First-principles data

| compound | symmetry | case | method | remark | result | observed |
|---|---|---|---|---|---|---|
| Zn4AgAu5 | P4/mmm, tetragonal | substitutional indium on the zinc site (8-fold site), site fraction 1/16 | DFT (PBEsol) | - | substitution energy 0.42 eV | - |
| Ir3CuZn4 | I4/mmm | - | DFT (PBEsol) | - | bulk modulus 208 GPa | - |
| Zn4Pd5Pt4 | I4/m, tetragonal | (110) slab, 13.7 Å slab | HSE06 hybrid DFT | - | work function 4.95 eV | - |
| MoCuO4-III | - | substitutional magnesium on the copper site, site fraction 1/4 | r2SCAN meta-GGA | not the ground state | lattice constant a 4.711 Å; lattice constant b 4.876 Å; lattice constant c 5.799 Å; mean distance from the doped site to its 4 nearest neighbours 2.032 Å; change in volume per atom -1.069 % | - |
| pyrope garnet Al2Mg3Si3O12 | - | neutral aluminum-on-silicon antisite defect, calculated in a cell of 80 atoms | HLE17 | - | theoretical widest gap near the Fermi level 6.043 eV; theoretical gap between filled and empty levels 0.000 eV | undoped Al2Mg3Si3O12 (pyrope, Ia-3d): band gap 8.7 eV (300 K, normal-incidence specular reflectance) |
| SmNaTe2 | R-3m, rhombohedral | (11-20) slab, 9.0 Å slab | DFT (PBEsol) | - | magnetic moment 1.26 μB per atom | - |
| Na2RhF6 | P-31m | - | LMBJ | - | largest spin moment on one atom 2.004 μB | - |
| BaO4 | C2/c, monoclinic | (100) slab, 4.9 Å slab | vdW-DF-cx | doubtful: it includes the strain energy of another functional's geometry | surface energy 0.46 J/m² | - |
| InCuSc | P6_3/mmc, hexagonal | substitutional niobium on the scandium site, site fraction 1/12 | r2SCAN meta-GGA | - | density of states within about 0.4 eV of the Fermi level 0.577 states/eV per atom | - |
| GaRh4LiO8 | F-43m, cubic | neutral gallium-on-rhodium antisite defect, 56 atoms per supercell, pure elements as reference | PET-OMat-S (machine-learned potential) | - | formation energy -2.96 eV | - |
| Al10Cu2Pt3 | C2/m, monoclinic | neutral copper vacancy, calculated in a cell of 45 atoms | r2SCAN meta-GGA | - | density of states within about 0.4 eV of the Fermi level 0.343 states/eV per atom | - |
| ordered LaIn0.5Ga0.5O3 | P2_1/c, monoclinic | - | TM | doubtful: it includes the strain energy of another functional's geometry | energy of mixing from LaInO3 and LaGaO3 in the Pnma structure 15.77 meV/atom | - |
| Mo5Ta3 | I4/mmm, tetragonal | (100) slab, 6.7 Å slab | HSE06 hybrid DFT | - | density of states within about 0.2 eV of the Fermi level 0.878 states/eV per atom | - |
| SnPbMgSe3 | P3m1, trigonal | (11-20) slab, 10.3 Å slab | HISS | - | theoretical smallest direct gap 1.266 eV | - |
| TiNbCAs | P-3m1 | - | r²SCAN+rVV10 | - | density of states within about 0.4 eV of the Fermi level 0.269 states/eV per atom | - |
| V2CSn MAX phase | - | (11-20) slab, 6.2 Å slab | rev-vdW-DF2 | - | density of states within about 0.2 eV of the Fermi level 0.918 states/eV per atom | - |
| PtGaGe | F-43m | (110) surface, 4.2 Å film | v2-sregTM | - | density of states within about 0.2 eV of the Fermi level 0.386 states/eV per atom | - |
| Fe7Rh | R-3m | neutral Rh vacancy, 32-atom cell | DFT (PBEsol) | - | density of states within about 0.4 eV of the Fermi level 1.004 states/eV per atom; spin polarisation near the Fermi level 10.89 %; net spin moment of the cell 68.36 μB; largest spin moment on one atom 2.540 μB | - |
| AlPd8Fe2 | C2/m, monoclinic | (001) slab, 5.8 Å slab | r2SCAN meta-GGA | - | surface energy 1.82 J/m² | - |
| Ge2SiN4 | I41/amd | Ga substituting for Ge, 1 in 8 | DFT (PBEsol) | - | substitution energy 0.94 eV | - |
| GaNiHf | P-62m, hexagonal | (10-10) slab, 17.6 Å slab | r²SCAN+SOC | - | work function 4.07 eV | - |
| Ni2PdCo3 | P3m1, trigonal | (11-20) slab, 3.8 Å slab | DFT (PBEsol) | - | density of states within about 0.2 eV of the Fermi level 1.373 states/eV per atom; spin polarisation near the Fermi level -71.70 %; largest spin moment on one atom 2.018 μB | - |
| HgS | P4_2/mnm, tetragonal | neutral sulfur-on-mercury antisite defect, calculated in a cell of 32 atoms | r2SCAN meta-GGA | - | theoretical widest gap near the Fermi level 0.212 eV; theoretical gap between filled and empty levels 0.000 eV | undoped HgS (P3221): band gap 2.0 eV |
| Mo2MgSi2 | P4/mbm, tetragonal | - | DFT (PBEsol) | - | elastic constant C33 349.2 GPa; elastic constant C44 124.6 GPa; Poisson's ratio (Hill average) 0.241; longitudinal speed of sound in a polycrystal 7.307 km/s; transverse speed of sound in a polycrystal 4.266 km/s; elastic Debye temperature 579.3 K | - |